Simulation summary

With DFT (PBE), we obtain for ilmenite NiTiO$_{3}$ (R$\bar{3}$) (+1.2% biaxial strain in the (0001) plane) a cell length a of 5.126 Å, a c lattice constant of 13.68 Å, a ρ$_{calc}$ of 4.947 g/cm3, an average nearest-neighbour interatomic distance of 1.929 Å, a distance from oxygen to the closest atom in its first coordination shell of 1.894 Å and a longest O–X distance (X = first-shell neighbor) of 2.128 Å. Experiment gives unstrained NiTiO3 (hexagonal, R-3) a density of 5 g/cm³ (298 K). Experiment gives unstrained NiTiO3 (R-3) a = 5.037, c = 13.803 Å (diffraction).

Calculations on Hf3NbO8 (P4/mmm) with r2SCAN meta-GGA yield an E$_{f}$ of -3.41 eV atom⁻¹.

Calculations on rhombohedral Sb (R$\bar{3}$m) with PET-OMat-S (machine-learned potential) yield a V/N of 32.0 Å³/atom. In the lab, it shows a volume of 29.96 Å³/atom (4 K, diffraction).

With DFT (PBE), we obtain for CoAuIn$_{4}$ (R$\bar{3}$m) (+2.4% biaxial strain in the (10-10) plane, other dimensions held) a calculated band gap of 0.00 eV.

Calculations on WHfO$_{4}$ (Cmmm) (on the lattice of WTiO4) with r2SCAN+rVV10 yield a calculated band gap of 0.00 eV.

Calculations on PtMn (P4/mmm) with DFT (PBEsol) (remark: not the ground state) yield a lowest optical-branch frequency at the BZ center (negative for an imaginary mode) of 188.6 1/cm.

Calculations on YInGaN3 (C2/m) with DFT (PBEsol) yield a V/N of 12.3 Å³/atom.

With r2SCAN meta-GGA, we obtain for In$_{4}$Ga$_{2}$P$_{3}$As$_{3}$ (Cm) (-2% uniaxial strain along [001]) a longest P–X distance (X = first-shell neighbor) of 2.581 Å and an average strain perpendicular to the loading direction of 0.696 %.